{"formula": "double perovskite LiLa2MoO6", "xc": "r²SCAN+U", "volume per atom [A^3/atom]": 12.6, "observed": "volume = 12.54 Å³/atom (295 K, diffraction)"}